At the rSCAN level, 4H-ZnS in P63mc shows a volume per atom of 19.5 Å³/atom. In experiments on it, the volume is 19.81 Å³/atom (4-layer polytype, diffraction).
At the rigid-ion Morse (force field) level, rhombohedral Al₂O₃ in R3m, No. 160 (biaxial ε_∥ = +1.5%, (0001) plane) shows a lowest zone-center optical phonon frequency (negative if imaginary) of 206.3 cm⁻¹.
According to PBEsol, MoFeAl6 in C2/m (-1.2% biaxial strain in the (100) plane) has a density of electronic states g(E) within roughly 0.2 eV on either side of the Fermi level of 0.544 states/eV per atom, an E_strained − E_unstrained of 3.965 meV per atom and an average in-plane stress (tensile positive) of -3.731 GPa.
At the vdW-DF-C09 level, orthorhombic NbMo₃S₈ in Pmm2, No. 25 shows a density of electronic states g(E) within roughly 0.4 eV on either side of the Fermi level of 0.244 states/eV per atom.
According to LDA, monoclinic SnCs₂GeCl₆ in Pm, No. 6 has a CBM effective mass of 1.45 m₀.
At the PET-OMat-S (machine-learned potential) level, HfPtNi2Si4 in Pm shows a Voigt–Reuss–Hill shear modulus of 42.08 GPa, a VRH-averaged elastic modulus E of 115.4 GPa, a ν_H of 0.372, a longitudinal wave speed c_L in a polycrystal of 4.923 km/s, an aggregate shear-wave velocity V_S of 2.224 km/s and a Debye temperature from elastic constants of 304.6 K.
According to PET-OMAD-S (machine-learned potential), orthorhombic VTi₂HfSi₄ in Pmmm, No. 47 (remark: without LO-TO splitting) has an ω_max(Γ) of 391 cm⁻¹.
At the HSE03 level, rhombohedral Fe₂BiLaO₆ in R3, No. 146 (FM) shows a calculated band-gap energy of 2.08 eV. In experiments on Fe2BiLaO6 (orthorhombic perovskite, Pnma), the band gap is 2.17 eV (ceramic, UV-Vis-NIR diffuse reflectance).
According to vdW-DF-C09, tetragonal WVO₄ in I-4m2, No. 119 has a volume per atom of 10.2 Å³/atom.
At the LAK level, NbSiC2 in P3m1 (+2% biaxial strain in the (0001) plane) shows a density of electronic states g(E) within roughly 0.2 eV on either side of the Fermi level of 0.267 states/eV per atom.
According to r2SCAN, LaRhGe3 in I4mm (-1.5% biaxial strain in the (110) plane) has a strain perpendicular to the (110) plane of 1.337 %.
At the PBEsol level, Ir4Pd4GeSi7 in Pm (+4.5% shear strain between [010] and [001]) shows a density of electronic states g(E) within roughly 0.4 eV on either side of the Fermi level of 0.242 states/eV per atom.
According to r2SCAN, hexagonal TiO₂ in P6₂22, No. 180 has a CBM effective mass of 1.21 m₀. Experimentally, TiO2 (anatase, I41/amd) has an electron mass of 1 m_e (single crystal).
According to PBE, TaNbS5 in Pm has a cell length a of 4.913 Å, a b-axis lattice constant of 4.764 Å, a cell length c of 7.792 Å, a volumetric mass density of 4.164 g/cm3, a ⟨d_NN⟩ of 2.392 Å and a cell angle beta (conventional cell) of 108.3 degrees.
According to PBEsol, a 2D form of BiSbSe₃ has a formation energy of -0.30 eV atom⁻¹.
At the PBE level, tetragonal ScLaCaO₄ in I4mm, No. 107 (at the lattice parameters of CaLaInO₄) shows a calculated minimum direct band gap of 3.590 eV.
According to PBEsol, Zn2AsI in R3m (+2% biaxial strain in the (0001) plane) has a cell length a of 4.239 Å, a cell length c of 21.21 Å, a volumetric mass density of 5.019 g/cm3, a ⟨d_NN⟩ of 2.486 Å, a shortest center-to-vertex distance in the As coordination polyhedron of 2.345 Å and a maximum first-shell bond length around arsenic of 2.449 Å.
At the PET-OMAD-S (machine-learned potential) level, tetragonal V₅B₂Si in I4/mcm, No. 140 (+2% axial strain in the [110] direction) shows a volume per atom of 11.0 Å³/atom. When unstrained V5B2Si (I4/mcm) is measured, the volume is 11.38 Å³/atom (diffraction).
At the r2SCAN level, tetragonal In₄Cu in I4/mmm, No. 139 shows a density of electronic states g(E) within roughly 0.2 eV on either side of the Fermi level of 0.383 states/eV per atom.
According to PBEsol, monoclinic GeSi₇ in Cm, No. 8 has a calculated band-gap energy of 0.26 eV.
According to PET-OMAD-S (machine-learned potential), defect chalcopyrite Ga₂ZnS₄ has a volume per atom of 20.4 Å³/atom.
According to PBE, trigonal GaCaGeH in P3m1, No. 156 (+2% (0001) biaxial strain, out-of-plane dimension fixed) (remark: doubtful) has a CBM effective mass of 0.20 m₀.
According to PBE, tetragonal Rh₆WTa in P4/mmm, No. 123 has a volume per atom of 14.6 Å³/atom.
According to LDA, trigonal Al₂YScO₆ in P-3m1, No. 164 (+1.6% (11-20) biaxial strain, out-of-plane dimension fixed) has a CBM effective mass of 0.42 m₀.
According to PET-OMat-S (machine-learned potential), hexagonal NiAuCo₂As₂ in P-62m, No. 189 has a formation energy of 0.15 eV atom⁻¹.
At the PW91 level, GeSnO4 in P-6m2 (remark: doubtful) shows a directionally averaged hole effective mass (harmonic mean) of 2.567 m₀.
At the RPBE+SOC level, a sheet of WMoSSe3 (remark: doubtful) shows an ionization potential of 4.88 eV.
At the PET-MAD-S 1.6 (machine-learned potential) level, orthorhombic Co₂PAs in Pmc2₁, No. 26 (-3.6% (001) biaxial strain, out-of-plane dimension fixed) shows an E_strained − E_unstrained of 40.21 meV per atom and an average in-plane stress (tensile positive) of -16.31 GPa.
At the LDA level, trigonal YAlO₃ in P3m1, No. 156 shows a directionally averaged hole effective mass (harmonic mean) of 1.303 m₀.
At the PET-OMAD-S (machine-learned potential) level, B2 YMg shows a volume per atom of 26.5 Å³/atom. In experiments on it, the volume is 27.20 Å³/atom (diffraction).
At the PBEsol level, B2 AlCo shows a density of electronic states g(E) within roughly 0.2 eV on either side of the Fermi level of 0.420 states/eV per atom and a Fermi velocity averaged over the Fermi surface of 3.211 10⁵ m/s.
At the PBEsol level, zinc-blende AlAs in F-43m, No. 216 (-3% axial strain in the [111] direction) shows a low-frequency dielectric constant of 11.5. In the lab, unstrained AlAs (zincblende, F-43m) shows a static permittivity of 10.1 (298 K).